DFT results

Calculations on trigonal BaAg<sub>2</sub>S<sub>2</sub> (P-3m1) with r²SCAN yield a highest mode slope of 5.0 cm-1/GPa, a highest mode Gruneisen parameter of 1.09, a least Gruneisen parameter of modes from 50 cm-1 of 1.09 and a bulk modulus of 56 GPa.
With r²SCAN, we obtain for cubic VFeSb a highest mode slope of 7.6 cm-1/GPa, a highest mode Gruneisen parameter of 1.91, a least Gruneisen parameter of modes from 50 cm-1 of 1.91 and a bulk modulus of 62 GPa.
Calculations on terlinguaite (Hg<sub>2</sub>OCl) with r²SCAN yield a highest mode slope of 6.6 cm-1/GPa, a highest mode Gruneisen parameter of 0.64, a least Gruneisen parameter of modes from 50 cm-1 of 0.17 and a bulk modulus of 54 GPa.
Calculations on θ-CuAl<sub>2</sub> (I4/mcm) with r²SCAN yield a highest mode slope of 5.6 cm-1/GPa, a highest mode Gruneisen parameter of 1.93, a least Gruneisen parameter of modes from 50 cm-1 of 1.3 and a bulk modulus of 114 GPa. Experiment gives it a bulk modulus of 117 GPa (powder, equation of state fit).
Calculations on YInTe3 (Ama2) with r²SCAN+rVV10 yield a highest mode slope of 4.4 cm-1/GPa, a highest mode Gruneisen parameter of 0.35, a least Gruneisen parameter of modes from 50 cm-1 of 0.2 and a bulk modulus of 15 GPa.
With r²SCAN+U, we obtain for ilmenite-type CoTiO<sub>3</sub> a highest mode slope of 3.5 cm-1/GPa, a highest mode Gruneisen parameter of 0.97, a least Gruneisen parameter of modes from 50 cm-1 of 0.79 and a bulk modulus of 191 GPa.
Calculations on VMo3 (Fm-3m) with r²SCAN yield a highest mode slope of 1.8 cm-1/GPa, a highest mode Gruneisen parameter of 1.60, a least Gruneisen parameter of modes from 50 cm-1 of 1.6 and a bulk modulus of 255 GPa.
Calculations on ZnAl2O4 spinel (Fd-3m) with r²SCAN yield a highest mode slope of 4.5 cm-1/GPa, a highest mode Gruneisen parameter of 1.23, a least Gruneisen parameter of modes from 50 cm-1 of 0.22 and a bulk modulus of 213 GPa. Experiment gives it a bulk modulus of 211 GPa (polycrystal).
With r²SCAN, we obtain for antiperovskite Ca<sub>3</sub>SnO a highest mode slope of 9.3 cm-1/GPa, a highest mode Gruneisen parameter of 1.90, a least Gruneisen parameter of modes from 50 cm-1 of 0.8 and a bulk modulus of 60 GPa.
Calculations on Sc3Te2S2 (C2/m) with r²SCAN yield a highest mode slope of 6.8 cm-1/GPa, a highest mode Gruneisen parameter of 1.37, a least Gruneisen parameter of modes from 50 cm-1 of 0.5 and a bulk modulus of 60 GPa.
With r²SCAN, we obtain for chalcopyrite ZnSnP<sub>2</sub> (I-42d) a highest mode slope of 6.1 cm-1/GPa, a highest mode Gruneisen parameter of 1.27, a least Gruneisen parameter of modes from 50 cm-1 of -0.9 and a bulk modulus of 74 GPa. In the lab, it shows a bulk modulus of 69.4 GPa (chalcopyrite, 298 K).
Calculations on hexagonal Ti<sub>3</sub>Se<sub>4</sub> (P6<sub>3</sub>/m) with r²SCAN yield a highest mode slope of 5.2 cm-1/GPa, a highest mode Gruneisen parameter of 0.99 and a bulk modulus of 58 GPa.
Calculations on tetragonal Mg<sub>30</sub>CdZnO<sub>32</sub> (P4/mmm) with r²SCAN yield a highest mode slope of 4.5 cm-1/GPa, a highest mode Gruneisen parameter of 1.15, a least Gruneisen parameter of modes from 50 cm-1 of 0.43 and a bulk modulus of 166 GPa.
Calculations on orthorhombic SrMg<sub>2</sub>Au (Cmcm) with r²SCAN yield a highest mode slope of 5.7 cm-1/GPa, a highest mode Gruneisen parameter of 0.88, a least Gruneisen parameter of modes from 50 cm-1 of 0.6 and a bulk modulus of 37 GPa.
Calculations on monoclinic Ca<sub>2</sub>Sn<sub>3</sub>O<sub>8</sub> (C2/m) with r²SCAN yield a highest mode slope of 4.5 cm-1/GPa, a highest mode Gruneisen parameter of 0.86, a least Gruneisen parameter of modes from 50 cm-1 of -0.3 and a bulk modulus of 119 GPa.
With r²SCAN, we obtain for NdCoSi3 (I4mm) a highest mode slope of 5.0 cm-1/GPa, a highest mode Gruneisen parameter of 1.66, a least Gruneisen parameter of modes from 50 cm-1 of 1.37 and a bulk modulus of 126 GPa.